Calculated properties

- monoclinic Sc6Bi2SbSe3 (No. 12): r²SCAN density of states within about 0.4 eV of the Fermi level 0.496 states/eV per atom
- MoF6 (Im-3m), at 6 GPa: HSE06+D3 theoretical smallest direct gap 6.199 eV
- monoclinic OsSe2Br12 (No. 12): HSE theoretical band gap 1.24 eV
- ScPt6Zn (P4/mmm): r²SCAN lattice constant a 3.948 Å, lattice constant c 7.828 Å, density 17.44 g/cm³, mean distance to the nearest neighbour 2.760 Å
- trigonal Zn2Hg2SSe3 (No. 156), (0001)-plane biaxial strain: +1.6%: r²SCAN energy relative to the unstrained cell 3.848 meV/atom, mean in-plane stress, positive in tension 1.562 GPa
- MoCl6 (P-31m), at 1 GPa: evGW0@r²SCAN theoretical smallest direct gap 2.636 eV
- rhombohedral FrK2Ag3Sb2 (No. 166): r²SCAN volume 33.4 Å³/atom
- rhombohedral Cd3Mg2Te5 (No. 160), (0001)-plane biaxial strain: +1.6%: LAK theoretical band gap 1.73 eV [experiment: Cd0.6Mg0.4Te (alloy, F-43m): band gap = 2.35 eV (film, 5 K)]
- hexagonal GdPd2Al3 (No. 191): rVV10+U theoretical band gap 0.00 eV
- hexagonal WReS4 (No. 187): rev-vdW-DF2 formation energy -0.67 eV/atom
- rhombohedral RbLi2LaCl6 (No. 148): SevenNet-l3i5 (machine-learned potential) formation energy -2.11 eV/atom
- orthorhombic Y2Ni3RhB4C2 (No. 21): GGA-PBEsol volume 10.9 Å³/atom
- orthorhombic TaMoPt8 (No. 65): EAM (force field) shear modulus (Hill average) 41.40 GPa, Young's modulus (Hill average) 116.9 GPa, Poisson's ratio (Hill average) 0.412, longitudinal speed of sound in a polycrystal 3.740 km/s, transverse speed of sound in a polycrystal 1.446 km/s, elastic Debye temperature 196.2 K
- trigonal V4Mo3Ru2 (No. 164), at 8 GPa: r²SCAN lattice constant a 4.249 Å, lattice constant c 7.857 Å, density 9.379 g/cm³, mean distance to the nearest neighbour 2.578 Å
- hexagonal La2Te2HF (No. 187): LDA volume 22.1 Å³/atom
- rhombohedral AgCu5 (No. 155): GGA-PBEsol density of states within about 0.2 eV of the Fermi level 0.329 states/eV per atom